[r²SCAN] AlB2PAs2(100) slab (space group Imm2, orthorhombic), film 7.0 angstroms in thickness: mean distance to the nearest neighbour = 2.043 Å, distance between the film's outermost nuclei = 5.724 Å, shortest distance between two atoms = 1.920 Å
[LDA] SnPb2MgTe4 (space group P2/m, monoclinic), Al replacing Pb (AlPb) (site 1 of 2), substituted fraction x = 1/8: theoretical gap between filled and empty levels = 0.000 eV
[HSE06] BeNaP(11-20) slab (space group P-6m2, hexagonal), film 20.1 angstroms in thickness: electron affinity = 3.2 eV
[r²SCAN] Rh3Pd (space group P4/mmm), (110) surface, 5.7 Å film: mean distance to the nearest neighbour = 2.633 Å, distance between the film's outermost nuclei = 3.857 Å, shortest distance between two atoms = 2.594 Å
[r2SCAN-L] Ag3IrY4 (space group P4/mmm, tetragonal) (remark: doubtful: it includes the strain energy of another functional's geometry): formation energy = -0.4 eV per atom
[WC] double perovskite Ba2NaO6I: volume = 15 Å³ per atom
[r²SCAN] KP2BiS6 (space group P21), Br substituting for S (site 2 of 6), 1 in 24: net spin moment of the cell = 1 μB, largest spin moment on one atom = 0.209 μB
[MACE-MPA-0 (machine-learned potential)] cubic Laves phase Al2Yb, Ni replacing Al (NiAl), substituted fraction x = 1/16: substitution energy = -0.4 eV
[HISS] Ni3PtCr(100) slab (space group C2/m, monoclinic), film 19.0 angstroms in thickness: work function = 4.4 eV
[r²SCAN] CoNb2Si2(010) slab (space group C2/m, monoclinic), film 5.5 angstroms in thickness: mean distance to the nearest neighbour = 2.361 Å, distance between the film's outermost nuclei = 4.060 Å, shortest distance between two atoms = 2.117 Å
[HSE06] Ru6YP4 (space group P-6m2, hexagonal), neutral Ru vacancy (VRu) (11-fold site), 33-atom supercell, referenced to the pure elements (remark: doubtful: it includes the strain energy of another functional's geometry): formation energy = 2.3 eV
[r2SCAN+SOC] RuSr2H6 (space group Fm-3m, cubic): volume = 12 Å³ per atom; vs measured: volume 12.19 Å³/atom (diffraction)
[r²SCAN] IrCo2Pt (space group P4/nmm), Ga substituting for Pt, 1 in 8: density of states within about 0.4 eV of the Fermi level = 0.873 states/eV per atom, spin polarisation near the Fermi level = -41.28 %, net spin moment of the cell = 41.17 μB, largest spin moment on one atom = 2.097 μB
[OFR2] Pd13Rh2 (space group P-1, triclinic), Au replacing Rh (AuRh), substituted fraction x = 1/4 (remark: doubtful: a missing or small moment may come from starting with too little spin, or none): net spin moment of the cell = 0.013 μB, largest spin moment on one atom = 0.006 μB
[r2SCAN+SOC] Cu6PdRh (space group P4/mmm, tetragonal), neutral Cu vacancy (VCu) (next to 8 Cu and 4 Pd), supercell of 32 atoms: density of states within about 0.4 eV of the Fermi level = 0.650 states/eV per atom
[HSE06] Rh2BaSb (space group R-3m, rhombohedral) (remark: doubtful: it includes the strain energy of another functional's geometry): formation energy = -0.8 eV per atom
[r2SCAN+SOC] MoNb14Ta (space group P4/mmm, tetragonal), neutral interstitial N atom (N_i), supercell of 32 atoms: density of states within about 0.4 eV of the Fermi level = 1.082 states/eV per atom
[PBEsol] Cu2B2S3Se (space group C2), Pd substituting for Cu, 1 in 8 (remark: doubtful): net spin moment of the cell = 0.096 μB, largest spin moment on one atom = 0.032 μB
[HSE06] SnMg3STe2Se (space group Cm, monoclinic): theoretical band gap = 0.8 eV
[MS-B86bl] Zn4CdS4Se (space group I-4m2, tetragonal) (remark: doubtful: it includes the strain energy of another functional's geometry): formation energy = -0.7 eV per atom
[r²SCAN] TiSiGe(010) slab (space group Fdd2, orthorhombic), film 6.5 angstroms in thickness: work function = 4.0 eV
[PBEsol+DMFT] ZnIr3Ru2 (space group P4/mmm, tetragonal): largest lasting moment of a d shell in the paramagnet = 0.102 μB, largest instantaneous moment of a d shell = 1.576 μB, mass enhancement of the quasiparticles = 1.092
[r²SCAN] tetragonal CdCu2GeSe4, Fe replacing Cu (FeCu), substituted fraction x = 1/8: theoretical gap between filled and empty levels = 0.000 eV
[optPBE-vdW] NbRhP (space group Pnma), neutral P vacancy, 24-atom cell: density of states within about 0.4 eV of the Fermi level = 0.586 states/eV per atom
[r2SCAN+rVV10] Zn3Pt4Mn (space group Pmmm, orthorhombic): magnetic moment = 0.6 μB per atom
[PBEsol] BiHf2Ba3O9 (space group P-3, trigonal), Y replacing Ba (YBa) (site 2 of 2), substituted fraction x = 1/9: change in volume per atom = -0.101 %
[PBEsol] Cs3Ag2Cl3Br2 (space group I4/mmm): volume = 35 Å³ per atom
[r2SCAN+rVV10] Co2BaF6(11-20) slab (space group P-31m, trigonal), film 10.6 angstroms in thickness: electron affinity = 3.5 eV
[HISS+SOC] ordered Cd0.25Zn0.75Te(010) slab (space group Cm, monoclinic), film 8.7 angstroms in thickness: theoretical band gap = 2.7 eV
[HSE06] Zr5Te4 (space group I4/m), Re substituting for Zr (12-fold site), 1 in 15: density of states within about 0.4 eV of the Fermi level = 0.417 states/eV per atom
[r2SCAN+rVV10] K2H6CoP2O8 (space group C2/m, monoclinic), S replacing O (SO) (2-fold site), substituted fraction x = 1/16: net spin moment of the cell = 6 μB, largest spin moment on one atom = 2.668 μB
[r²SCAN] InAgAu2(100) slab (space group I-4m2, tetragonal), film 6.1 angstroms in thickness: mean distance to the nearest neighbour = 2.864 Å, distance between the film's outermost nuclei = 4.567 Å, shortest distance between two atoms = 2.806 Å